{"compound": "wurtzite-derived Mg2PN3", "system": "uniaxially strained by +1.2% along [010]", "method": "revTPSS", "calculated band gap [eV]": 3.67, "observed": "unstrained Mg2PN3 (Cmc21): band gap = 5.0 eV (powder, diffuse reflectance)"}
{"compound": "tetragonal VNi3Se4", "space_group": "P-42m", "system": "(001)-plane biaxial strain: -1%", "method": "MS0", "calculated band gap [eV]": 0.00}
{"compound": "trigonal Zr3NbMg2C2", "space_group": "P3m1", "method": "LAK", "calculated band gap [eV]": 0.00}
{"compound": "orthorhombic V4O9", "space_group": "Pnma", "system": "uniaxially strained by +1.5% along [010]", "method": "HISS", "remark": "doubtful", "calculated band gap [eV]": 1.93}
{"compound": "tetragonal CsRbH2", "space_group": "P4/mmm", "system": "(110)-plane biaxial strain: -1.2%", "method": "GW (G₀W₀@PBE)", "calculated band gap [eV]": 4.50}
{"compound": "triclinic C7H6N4Te", "space_group": "P-1", "method": "DFT-LDA", "calculated band gap [eV]": 1.63}
{"compound": "orthorhombic W2Co3PtNi2", "space_group": "Pmm2", "system": "uniaxially strained by -0.75% along [001]", "method": "HSE06 hybrid DFT", "calculated band gap [eV]": 0.00}
{"compound": "Pb4ZnS4Te", "space_group": "I4/m", "method": "HSE06 hybrid DFT", "calculated band gap [eV]": 0.98}
{"compound": "tetragonal GeSc2Te4", "space_group": "I-4m2", "method": "DFT-LDA", "calculated band gap [eV]": 0.15}
{"compound": "triclinic SnTeS4", "space_group": "P-1", "system": "(100)-plane biaxial strain: +0.5%", "method": "vdW-DF-cx", "calculated band gap [eV]": 0.88}
{"compound": "monoclinic C4O2Se4", "space_group": "P2_1/c", "method": "BEEF-vdW", "calculated band gap [eV]": 2.55}
{"compound": "cubic tetrabromosilane (SiBr4)", "space_group": "I-43m", "system": "at 0.5 GPa", "method": "HSE06+D3", "calculated band gap [eV]": 5.42}
{"compound": "hexagonal TaIn2", "space_group": "P6_222", "method": "r2SCAN+SOC", "calculated band gap [eV]": 0.00}
{"compound": "monoclinic Ga2STe2", "space_group": "C2/m", "system": "[001]–[010] shear strain: +3.6%", "method": "HSE06+D3(BJ)", "calculated band gap [eV]": 1.60}
{"compound": "cubic gallium monosulfide (GaS)", "space_group": "Fm-3m", "method": "HSE06 hybrid DFT", "calculated band gap [eV]": 0.00, "observed": "GaS (β): band gap = 2.5 eV (indirect)"}
{"compound": "CsNiRhCl6", "space_group": "P-31m", "method": "r2SCAN+rVV10", "calculated band gap [eV]": 0.00}
{"compound": "trigonal Sr6AgPt", "space_group": "P3", "method": "r2SCAN meta-GGA", "calculated band gap [eV]": 0.00}
{"compound": "tetragonal Pd4CoNi4", "space_group": "I4/mmm", "method": "HSE06 hybrid DFT", "calculated band gap [eV]": 0.00}
{"compound": "hexagonal digallium triselenide (Ga2Se3)", "space_group": "P6_1", "method": "MS2", "calculated band gap [eV]": 1.42, "observed": "Ga2Se3 (β, Cc): band gap = 1.96 eV (300 K, indirect, electroabsorption)"}
{"compound": "La4IrRh3Au2", "space_group": "Cm", "method": "vdW-DF3-opt1", "calculated band gap [eV]": 0.00}
{"compound": "monoclinic BaMoW2Se3", "space_group": "P2_1/m", "method": "HSE06 hybrid DFT", "calculated band gap [eV]": 0.00}
{"compound": "octafluoronaphthalene (C10F8)", "system": "uniaxially strained by +2.4% along [010]", "method": "PBEsol+D3(BJ)", "calculated band gap [eV]": 2.95}
{"compound": "monoclinic HfZrI4Cl2", "space_group": "C2", "system": "(001)-plane biaxial strain: +1%", "method": "optB88-vdW", "calculated band gap [eV]": 0.00}
{"compound": "trigonal Sr3Nb2TiO9", "space_group": "P-3m1", "method": "HSE06 hybrid DFT", "calculated band gap [eV]": 0.00}